With B3LYP, we obtain for the calcium chromium oxide CaCrO4 (I4_1/amd) (at 5 GPa) a computed Eg of 3.89 eV.

Calculations on the strontium tungsten oxide Sr2WO5 (C2/c) with PBEsol yield a computed Eg of 2.41 eV. When Sr2WO5 (Pna21) is measured, the band gap is 4.0 eV (powder, UV-vis diffuse reflectance).

Calculations on ordered Rb0.5Na0.5IO3 (Pm) with DD-RSH-CAM yield a computed Eg of 4.52 eV.

Calculations on ordered Sn0.5Si0.5PbO4 (Cmmm) with r²SCAN0 yield a computed Eg of 2.29 eV.

With PBEsol+DMFT, we obtain for Co5Al4Ge (P4/mmm) a computed Eg of 0.00 eV.

Calculations on TiWP2 (P-3m1) with PBEsol yield a computed Eg of 0.00 eV.

Calculations on ordered WS1.5Se0.5 (Imm2) with HSE06 yield a computed Eg of 0.00 eV.

With HSE03, we obtain for L12 PdCu3 (Pm-3m) a computed Eg of 0.00 eV. Measurements on PdCu3 (Fm-3m) find a band gap of 0 eV (a metal, no gap).

With MS2, we obtain for Ti6Al2O (Fm-3m) (on the lattice of Ti6Ga2O) a computed Eg of 0.00 eV.

Calculations on SrCaPI (R3m) (using the SrCaAsI cell parameters) with HSE06 yield a computed Eg of 2.55 eV.

With LDA (VWN), we obtain for Ni2In3 intermetallic (P-3m1) (+0.8% [11-20] uniaxial strain) a computed Eg of 0.00 eV.

Calculations on Mg2HgZn2Te5 (R3m) (at 0.5 GPa) with PBEsol+D3(BJ) yield a computed Eg of 0.72 eV.

Calculations on Sc2InAl (P4/mmm) with TPSS yield a computed Eg of 0.00 eV.

Calculations on Ti4IrRh3Sb4 (P-43m) with HSE06 yield a computed Eg of 1.48 eV.

Calculations on ordered PbSe0.6Te0.4 (Immm) (at 2 GPa) with LDA yield a computed Eg of 0.00 eV.

Calculations on ordered Ta0.5Nb0.5As0.25P0.75 (Pmm2) with HSEsol yield a computed Eg of 0.00 eV.

Calculations on ordered Cd0.2Zn0.8Se0.8Te0.2 (R3m) (+1.6% biaxial strain parallel to (11-20)) with M08-HX yield a computed Eg of 2.99 eV.

Calculations on Ba3SrGe2Se8 (Pm) with SG4 yield a computed Eg of 1.34 eV.

Calculations on the barium platinum silicide BaPt3Si2 (P6/mmm) (using the BaPt3Ge2 cell parameters) with LDA yield a computed Eg of 0.00 eV.

With PBEsol, we obtain for TiGaAl intermetallic (P4/nmm) a computed Eg of 0.00 eV.

With DSH+SOC, we obtain for the calcium cadmium zinc selenide CaCd2ZnSe4 (R3m) (at 1 GPa) a computed Eg of 2.23 eV.

With LDA, we obtain for Ag2TlBiCl6 (R3) (+2% biaxial strain in the (0001) plane) a computed Eg of 2.42 eV.

Calculations on TaRuCoMg (F-43m) with PBEsol yield a computed Eg of 0.00 eV.

With HSE06, we obtain for AgRhPt2Al4 intermetallic (P4mm) a computed Eg of 0.00 eV.

Calculations on the potassium beryllium arsenide KBe4As3 (P4/mmm) with HSE06 yield a computed Eg of 1.04 eV.

Calculations on Zr6CN5 (R32) (using the Nb6CN5 cell parameters) with PBEsol yield a computed Eg of 0.00 eV.

With HSE06+D3(BJ), we obtain for ordered Hf0.5Zr0.5PtSe2Te2 (Cm) a computed Eg of 0.00 eV.

Calculations on the silver copper bismuth antimonide Ag2Cu2BiSb (P-4m2) with HSE06 yield a computed Eg of 0.00 eV.

With HSE06, we obtain for Cs3TeO4F (P-43m) a computed Eg of 5.11 eV.

Calculations on Y6BiO12 (R-3) (-1.6% uniaxial strain along [0001]) with r2SCAN yield a computed Eg of 0.00 eV.

Calculations on Sc4As3N (Pm-3m) with HSE06 yield a computed Eg of 0.00 eV.

With HSE06, we obtain for ordered Ta0.75Nb0.25CoGe (P-43m) a computed Eg of 1.75 eV.